First-principles data

YTaN2 (Pnma), (010) surface, 4.8 Å film by DFT-HSE06 => calculated band gap 0.00 eV
Ta₃Al (Cmcm, no. 63), (001) surface plane, 7.0 Å film by optB88-vdW => calculated band gap 0.00 eV; vs experiment: bulk Ta3Al (phase not stated): band gap = 0 eV (metallic, no gap)
MnAl (I41/amd), (101) surface, 13.2 Å film by DFT-PBEsol => calculated band gap 0.00 eV
Sc₄SiTe₃ (I4/mmm, no. 139), (100) surface plane, 8.5 Å film by DFT-HSE06 => calculated band gap 0.00 eV
ScIn₄N₅ (Cm, no. 8), (010) surface plane, 5.3 Å film by DFT-HSE06 => calculated band gap 1.46 eV
Nb₃V₅Pd (Imm2, no. 44) by rSCAN => calculated band gap 0.00 eV
K₃AgAu₂As₂ (C2/m, no. 12) by DFT-HSE06 => calculated band gap 1.57 eV
Nb₃Al₂C (P4₁32, no. 213), (001) surface plane, 7.1 Å film by HISS => calculated band gap 0.00 eV
LaPtPdGa2 (P4/nmm) by HSE12s => calculated band gap 0.00 eV
CaMgGa₃ (I-4m2, no. 119), (100) surface plane, 8.5 Å film by AM05 => calculated band gap 0.00 eV
La₂ZnRhO₆ (P2₁/c, no. 14) by PBEsol+DMFT => calculated band gap 0.31 eV
TiNiSnS₃ (P2₁/m, no. 11) by DFT-HSE06 => calculated band gap 0.00 eV
BaZnO2 (Pna21), (100) surface, 9.5 Å film by DFT (LDA) => calculated band gap 1.63 eV
Cd₅SSe₄ (I4/m, no. 87) by OFR2 => calculated band gap 0.00 eV
Cd₄ZnTe₅ (I-4, no. 82) by DFT-r2SCAN => calculated band gap 1.26 eV; vs experiment: Cd4ZnTe5 (alloy, F-43m): band gap = 1.57 eV (300 K, optical transmission cut-on)
Nb5Pd4Au (P4/mmm), (110) surface, 7.9 Å film by DFT-HSE06 => calculated band gap 0.00 eV